DFT results

## CuIMnSe (#9)
DFT (r2SCAN) results
average volume per atom: 26.5 A^3/atom

## Cs2La3YCl14 (P21/m)
r2SCAN+rVV10 results
average volume per atom: 30.5 A^3/atom

## KS2Sb (#15)
DFT (PBE) results
average volume per atom: 31.2 A^3/atom

## CaCo3O6 (#8)
DFT (r2SCAN) results
average volume per atom: 11.1 A^3/atom

## Si2V2Y (#139)
DFT (PBE) results
average volume per atom: 16.6 A^3/atom

## Cs3MnS4 (#217)
DFT (PBE) results
average volume per atom: 36.9 A^3/atom

## Cu3NaSe2 (#13)
hybrid DFT (HSE06) results
average volume per atom: 20.9 A^3/atom

## Ba2KO10Ta3 (#38)
DFT (r2SCAN) results
average volume per atom: 14.5 A^3/atom

## UTaN3 (Pnma)
DFT (PBE) results
average volume per atom: 12.2 A^3/atom

## strontium metaniobate (#38)
DFT (r2SCAN) results
average volume per atom: 13.8 A^3/atom
measured: SrNb2O6 (P21/c): volume = 13.18 Å³/atom (diffraction)

## GeMg2O6Te (#148)
r2SCAN+rVV10 results
average volume per atom: 12.1 A^3/atom

## SrPbBr4 (P21)
r2SCAN+rVV10 results
average volume per atom: 33.0 A^3/atom

## Cs2ZrCl6 (P-3m1)
r2SCAN+rVV10 results
average volume per atom: 29.9 A^3/atom
measured: Cs2ZrCl6 (Fm-3m): volume = 31.50 Å³/atom (diffraction)

## F6MoNaNi (#163)
r2SCAN+U results
average volume per atom: 13.2 A^3/atom

## LiNdO2 (#63)
DFT (r2SCAN) results
average volume per atom: 13.3 A^3/atom

## manganese diiodide (#186)
r2SCAN+U results
average volume per atom: 36.1 A^3/atom

## RbKS (Pnma)
DFT (r2SCAN) results
average volume per atom: 32.5 A^3/atom

## Tl2PtI5 (P2/m)
r2SCAN+rVV10 results
average volume per atom: 38.2 A^3/atom

## NiMn2O4 (P4122)
DFT (r2SCAN) results
average volume per atom: 10.4 A^3/atom
measured: NiMn2O4 (Fd-3m): volume = 10.77 Å³/atom (diffraction)

## Ni3P4Th3 (#220)
DFT (r2SCAN) results
average volume per atom: 18.2 A^3/atom

## AgCa2Se4Y (#123)
DFT (PBEsol) results
average volume per atom: 23.9 A^3/atom

## ReO3-type scandium trifluoride
DFT (r2SCAN) results
average volume per atom: 16.5 A^3/atom
measured: volume = 16.15 Å³/atom (300 K, diffraction)

## IOTl3 (#221)
r2SCAN+rVV10 results
average volume per atom: 29.1 A^3/atom

## Co2Si2Th (#139)
DFT (r2SCAN) results
average volume per atom: 15.7 A^3/atom

## CoMn2Sn (#25)
DFT (PBE) results
average volume per atom: 14.2 A^3/atom

## calcite calcium carbonate (#167)
optB86b-vdW results
average volume per atom: 12.2 A^3/atom
measured: volume = 12.25 Å³/atom (297 K, diffraction)

## dilithium chromate (#63)
DFT (r2SCAN) results
average volume per atom: 10.7 A^3/atom
measured: Li2CrO4 (R-3): volume = 12.68 Å³/atom (diffraction)

## CrLaSe3 (#62)
DFT (r2SCAN) results
average volume per atom: 23.6 A^3/atom

## CuNa6O6Pd2 (#71)
DFT (r2SCAN) results
average volume per atom: 13.3 A^3/atom

## AuCs2F6Na (#123)
r2SCAN+rVV10 results
average volume per atom: 17.8 A^3/atom

## LaPtSb (#216), no spin
DFT (r2SCAN) results
average volume per atom: 26.7 A^3/atom

## PdRb2Se6 (#84)
r2SCAN+rVV10 results
average volume per atom: 29.1 A^3/atom